First-principles data

Na$_3$VO$_4$ (space group I-42m, #121) / DFT (r2SCAN) / calculated smallest direct gap: 4.51 eV
Al2S3 (space group R-3m) / hybrid DFT (HSE06) / calculated smallest direct gap: 2.72 eV; vs measured: Al2S3 (P61): band gap = 4.1 eV
La$_4$Ti$_3$O$_{12}$ (space group R-3, #148) / hybrid DFT (HSE06) / calculated smallest direct gap: 4.56 eV / calculated band gap with SOC: 4.54 eV; vs measured: optical gap = 3.9 eV (at an unstated temperature, from a diffuse-reflectance Tauc plot, on a powder), band gap = 3.95 eV (powder, diffuse reflectance onset)
Mg2TaN3 (space group C2/m) / DFT (r2SCAN) / calculated smallest direct gap: 1.91 eV
Ca$_2$ThHf$_6$O$_{16}$ (space group R-3, #148) / hybrid DFT (HSE06) / calculated smallest direct gap: 6.01 eV / calculated band gap with SOC: 5.85 eV
PdSiS3 (space group C2/m) / hybrid DFT (HSE06) / calculated smallest direct gap: 2.63 eV / calculated band gap with SOC: 2.33 eV
HgF$_2$ (space group Fm-3m, #225) / hybrid DFT (HSE06) / calculated smallest direct gap: 2.90 eV
Ba$_2$WO$_5$ (space group Pnma, #62) / hybrid DFT (HSE06) / calculated smallest direct gap: 4.32 eV; vs measured: band gap = 3.9 eV (powder, UV-vis diffuse reflectance)
Mg$_2$GaPN$_4$ (space group Pc, #7) / hybrid DFT (HSE06) / calculated smallest direct gap: 5.19 eV
SbTe$_2$ (space group C2/m, #12) / hybrid DFT (HSE06) / calculated smallest direct gap: 0.46 eV
Ho$_6$WO$_{12}$ (space group R-3, #148) / hybrid DFT (HSE06) (remark: 4f levels left out) / calculated smallest direct gap: 4.51 eV
CaFe2O4-type BaDy$_2$O$_4$ / hybrid DFT (HSE06) (remark: 4f levels left out) / calculated smallest direct gap: 4.75 eV / calculated band gap with SOC: 4.74 eV